Computed values

Compound; Symmetry; Method; Volume [Å³ per atom]; lab value
Ba1 Ca1 O6 Sn2; Pmc21, orthorhombic; r2SCAN; 13.4; -
Br6 I3 Na2; C2/c, monoclinic; r2SCAN+rVV10; 34.3; -
Ga4 Pd1 Rh5; P4/mmm, tetragonal; r2SCAN; 13.8; -
Cs2 Mg1 Sb2 Sr1; Ibam, orthorhombic; r2SCAN+rVV10; 41.3; -
Fe1 Ga1 O6 Sb1; C2/c, monoclinic; r2SCAN+U; 10.7; -
Be2 Sc1 Si2 Ti1; P-3m1, trigonal; r2SCAN; 13.8; -
I6 Na1 Pb2 Tl1; R3, rhombohedral; r2SCAN+rVV10; 42.7; -
KAmAsS4; P21/m; r2SCAN+rVV10; 25.8; -
Ag2 F6 Pb1; P-1, triclinic; r2SCAN+rVV10; 15.2; -
Li6Zr2O7; C2/c; r2SCAN; 10.4; volume 10.46 Å³/atom (diffraction)
Ac2TcO6; P21/c; r2SCAN; 15.9; -
ScTiRh2; P4/mmm; r2SCAN; 15.6; -
Co2 Rh1 Sc5; I4/mcm, tetragonal; r2SCAN; 18.4; -
C12H8F2N2; P21/c; r2SCAN+rVV10; 9.8; volume 9.99 Å³/atom (100 K, diffraction)
Ba5Y; P4/mmm; r2SCAN; 59.6; -
As4 Ir3 La2 Pd1; P-4m2, tetragonal; r2SCAN; 19.0; -
Ca3SnCl2; Immm; r2SCAN+rVV10; 28.3; -
Fe3 Mn1 Nb2; R-3m, rhombohedral; r2SCAN; 13.7; -
Mo2 S4 Se2 Ti1; P3m1, trigonal; r2SCAN+rVV10; 19.8; -
Ca3 Ga2 Zn1; Cmmm, orthorhombic; r2SCAN; 24.3; -
Au1 Mn2 Pt1 Sb2; R3m, rhombohedral; r2SCAN; 21.0; -
Eu1 H4 N1 O8 S2; P21/c, monoclinic; r2SCAN+rVV10; 10.3; volume 10.51 Å³/atom (296 K, diffraction)
Ga1 In2 Sr2; C2/m, monoclinic; r2SCAN; 30.3; -
β-molybdenum digermanide; -; r2SCAN; 15.0; MoGe2 (Pnma): volume 15.65 Å³/atom (diffraction)
Cs2 S1 Te2 V1; C2/m, monoclinic; r2SCAN+rVV10; 40.2; -
LaIn3Cl6; P21/c; r2SCAN+rVV10; 31.4; -
Ce3 Li3 Mn1 Se8; R-3m, rhombohedral; r2SCAN; 25.1; -
Cs1 Mo4 O28 P7; P-1, triclinic; r2SCAN+U; 15.2; -
AuSn; I4/mmm; r2SCAN; 23.5; AuSn (P63/mmc): volume 22.35 Å³/atom (diffraction)
BaMn2C2; I4/mmm; r2SCAN; 15.3; -
C10H10N4O2; P-1; r2SCAN+rVV10; 9.2; -
Ba4 F1 K1 O14 Ti5; P4/mmm, tetragonal; r2SCAN; 12.7; -